PBEsol run on IrPdNi2Si2Ge2 (space group Pm), -0.75% biaxial strain in the (001) plane finished: distance from silicon to the furthest atom in its first coordination sphere = 2.721 Å, relative change in the (001) interplanar spacing = 0.814 %
AM05 run on TaMoN (space group P4/nmm) finished: density of electronic states g(E) within roughly 0.2 eV on either side of the Fermi level = 0.248 states/eV per atom
MACE-MPA-0 (machine-learned potential) run on tetragonal YC2 (space group I4/mmm) finished: volume = 14.0 Å^3/atom [measured: volume 13.95 Å³/atom (diffraction)]
MACE-MPA-0 (machine-learned potential) run on Ta2W2CN (space group P2/m), -1.5% uniaxial strain along [100] finished: volume = 12.9 Å^3/atom
PET-OMat-S (machine-learned potential) run on GaAlNSb (space group R3m) finished: ΔE_f = -0.07 eV atom⁻¹
CHGNet 0.3.0 (machine-learned potential) run on Hf2Ti3N5 (hafnium titanium nitride) (space group R-3m), +2% biaxial strain in the (0001) plane, other dimensions held finished: E_strain = 11.80 meV atom⁻¹, average in-plane normal stress (+ tensile, − compressive) = 8.856 GPa
PBEsol run on Pd2SbHg (space group Fm-3m) finished: B_0 = 130 GPa
LDA (VWN) run on L10 FePt (space group P4/mmm), +1.5% biaxial strain in the (001) plane, other dimensions held finished: net magnetization = 1.61 μ_B/atom [measured: unstrained FePt (P4/mmm): net moment 1.7 μB/atom]
HSE06 run on Al8Se7S (space group Cm) finished: computed smallest valence-to-conduction band gap at the same k-point = 1.935 eV
PBE run on MgCdSe2 (magnesium cadmium selenide) (space group R3m), on the lattice of MgCdS2 finished: elastic modulus C33 = 99.12 GPa, elastic modulus C44 = 8.14 GPa, Poisson's ratio (Hill) = 0.445, longitudinal sound velocity v_l (polycrystalline) = 4.311 km/s, transverse elastic wave velocity in the polycrystal = 1.361 km/s, elastic Debye temperature θ_D = 158.8 K
PBE+SOC run on Mo-Al compound MoAl2 (space group I4/mmm) finished: density of electronic states g(E) within roughly 0.2 eV on either side of the Fermi level = 0.896 states/eV per atom, average electron speed at the Fermi level = 3.042 10⁵ m/s
r²SCAN run on MnFe2Pd4Pt5 (space group Pmm2), -1% uniaxial strain along [010] finished: density of electronic states g(E) within roughly 0.4 eV on either side of the Fermi level = 0.656 states/eV per atom, spin polarization around the Fermi energy = -19.24 %, highest spin moment of any atom = 4.008 Bohr magnetons
PBEsol run on Ga3PAs2 (space group P63mc), -0.8% biaxial strain in the (10-10) plane finished: effective mass of electrons = 0.15 m₀
PBEsol run on Co2Ni2As3P (space group Pmm2) finished: computed bandgap = 0.00 eV
r²SCAN run on CaCuGeSe3 (space group P-6) (remark: without LO-TO splitting) finished: highest-frequency Γ mode without LO–TO splitting = 270 cm-1
revPBE run on Sc2Ru3Fe3C2 (space group P-4m2) finished: volume = 12.7 Å^3/atom